DFT results

niobium trialuminide [I4/mmm, #139] was studied in r²SCAN, where its V/N equals 16 Å³ per atom. Hf5ZrN6 [P-6m2, #187] was studied in r²SCAN, where its V/N equals 12 Å³ per atom. Within LDA, cubic perovskite strontium titanium oxide (+2.4% [111] uniaxial strain) is found to have a V/N of 12 Å³ per atom. As measured, unstrained SrTiO3 (Pm-3m) has a volume of 11.91 Å³/atom (diffraction). NaLaSn2O6 [Pmm2, #25] was studied in LDA, where its V/N equals 13 Å³ per atom. Within PBE+D3(BJ), Sc2SSeTe [R3m, #160] is found to have a V/N of 24 Å³ per atom. EuGeN2 [P3m1, #156] was studied in GGA-PBEsol, where its V/N equals 15 Å³ per atom. Within r²SCAN, strontium aluminum niobate [P4/mmm, #123] (-0.75% [100] uniaxial strain) is found to have a V/N of 12 Å³ per atom. Within GGA-PBEsol, zinc-blende gallium monoarsenide is found to have a V/N of 23 Å³ per atom. Measurements on GaAs (F-43m) find a volume of 22.59 Å³/atom (diffraction).